SrSO3 (010) (P2_1/m) (film 7.9 angstroms in thickness) was studied in r2SCAN, where its conduction band minimum below the vacuum level equals 1.37 eV.

Within HSE06, AuGaSe2 (010) (Pna2_1) (film 8.5 angstroms in thickness) is found to have a valence band maximum below the vacuum level of 6.29 eV.

Within HSE06, Hf_Y in Y4SiSb2 (I-42d) (1/16 substitution) is found to have a DOS near EF (about ±0.4 eV) of 0.682 states/eV per atom.

CaCu2Zn3 (P6/mmm) was studied in optB88-vdW, where its DOS near EF (about ±0.4 eV) equals 0.441 states/eV per atom.

MgCd2Zn2Se5 (R3m) was studied in MACE-MPA-0 (machine-learned potential), where its lowest zone-center optical phonon frequency (negative if imaginary) equals 25.61 cm^-1.

Cd2SSe (110) (I-42d) (film 6.3 angstroms in thickness) was studied in HSE06, where its valence band maximum below the vacuum level equals 6.29 eV.

The (100) surface of SrFeB (P4/nmm) (3.7 Å film) was studied in optB88-vdW, where its DOS near EF (about ±0.2 eV) equals 0.725 states/eV per atom.

Ba3InSb2O9 (P-3m1) was studied in LDA, where its DOS near EF (about ±0.4 eV) equals 0.057 states/eV per atom.

Within mBEEF, Y2SSe2 (Immm) is found to have an electron effective mass of 0.50 m₀.

Within HSE06, WPd4 (R-3m) is found to have a DOS near EF (about ±0.4 eV) of 0.801 states/eV per atom.

V_Hf^{0} (site 2 of 2) in Hf3Si (I4/mmm) (36-atom simulation cell) was studied in PBEsol, where its DOS near EF (about ±0.4 eV) equals 0.854 states/eV per atom.

Sn substituting for P in KZnP (P63/mmc) (1 in 8) was studied in r2SCAN (remark: doubtful: the moment doesn't fit the electron count, so bands are partly filled on this k-mesh), where its total spin magnetic moment of the cell equals 0.556 μ_B and its highest spin magnetic moment among all atomic sites equals 0.099 μ_B.

Within PBEsol+DMFT, Mo12Co3Ir (Fm-3) is found to have a theoretical band gap Eg of 0.00 eV.

Zr3Ir2AuAl3 (10-10) (P-62m) (film 18.9 angstroms in thickness) was studied in PBEsol, where its DOS near EF (about ±0.2 eV) equals 0.489 states/eV per atom.

Within HISS, MgCdZnSe3 (10-10) (P6_3mc) (film 3.6 angstroms in thickness) is found to have a conduction band minimum below the vacuum level of 3.08 eV.

Pt2AuCu5 (I4/mmm) was studied in EAM (force field), where its elastic constant C44 equals 66.22 GPa, its VRH Poisson's ratio equals 0.379, its aggregate compressional wave velocity VP equals 3.647 km s⁻¹, its transverse elastic wave velocity in the polycrystal equals 1.612 km s⁻¹ and its Debye temperature from elastic constants equals 232.0 K.

Within vdW-DF3-opt2, Nb2WRuO8 (010) (Cmmm) (film 3.4 angstroms in thickness) (remark: doubtful: a missing or small moment may come from starting with too little spin, or none) is found to have a DOS near EF (about ±0.2 eV) of 1.070 states/eV per atom.

Within HSE06, Sc2MoO6 (P42/mnm) is found to have a theoretical Eg^dir of 3.157 eV.

Within MACE-MPA-0 (machine-learned potential), V_Ag^{0} in AgCu2Cl4 (P-42m) (28-atom cell, chemical potentials of the pure elements) is found to have an energy of formation of 0.70 eV.

A (10-10) slab of kotulskite (PdTe) (P6_3/mmc) (film 7.2 angstroms in thickness) was studied in r2SCAN+rVV10 (remark: doubtful), where its DOS near EF (about ±0.2 eV) equals 0.497 states/eV per atom.

In4AlP2As3 (010) (Cm) (film 8.4 angstroms in thickness) was studied in HISS, where its conduction band minimum below the vacuum level equals 3.73 eV.

A (010) slab of W5Ag (film thickness ~14 Å, {100}-oriented with respect to the parent cubic axes) was studied in LDA, where its DOS near EF (about ±0.2 eV) equals 0.980 states/eV per atom.

Ag4Si (110) (P-42_1c) (film 7.7 angstroms in thickness) was studied in LDA, where its work function equals 4.48 eV.

Within r2SCAN, CrMn2SbO6 (P2_1/c) (remark: not the ground state) is found to have a highest spin magnetic moment among all atomic sites of 4.358 μ_B. As measured, it has an ordered moment of 4.8 μB (for Mn, 2 K, neutron powder diffraction).